DFT results

Ni3Al7 intermetallic [Im-3m]
functional: MACE-MPA-0 (machine-learned potential)
V/N: 14.7 Å^3/atom

cubic perovskite PbHfO3
functional: LDA
V/N: 13.6 Å^3/atom
expt.: PbHfO3 (Pbam): volume = 13.97 Å³/atom (diffraction)

A-type Lu2O3 [P-3m1]
functional: PBE
V/N: 13.0 Å^3/atom
expt.: Lu2O3 (I213): volume = 14.02 Å³/atom (diffraction)

NaBiO3 (sodium bismuth oxide) [R3c]
functional: r2SCAN
V/N: 13.2 Å^3/atom
expt.: NaBiO3 (R-3): volume = 14.31 Å³/atom (diffraction)

TiNbAlC (titanium niobium aluminum carbide) [P-3m1]
functional: PBE
V/N: 14.4 Å^3/atom

Ag2CuAl intermetallic [P3m1], -0.8% [11-20] uniaxial strain
functional: EAM (force field)
V/N: 15.8 Å^3/atom

Ti2W3Cu intermetallic [C2], at 6 GPa
functional: PBEsol
V/N: 14.9 Å^3/atom

In4AlSb4As [Imm2]
functional: PBE
V/N: 33.8 Å^3/atom

InNbO4 [Cmmm]
functional: MACE-MPA-0 (machine-learned potential)
V/N: 13.0 Å^3/atom
expt.: InNbO4 (P2/c): volume = 11.96 Å³/atom (diffraction)

BC2N [Pmm2]
functional: LAK
V/N: 6.0 Å^3/atom

cubic TiO2 [Fm-3m]
functional: GFN1-xTB (tight binding)
V/N: 9.0 Å^3/atom
expt.: TiO2 (P42/mnm): volume = 10.39 Å³/atom (diffraction)

NbMoS2Se2 [P3m1]
functional: PBE+D3(BJ)
V/N: 19.1 Å^3/atom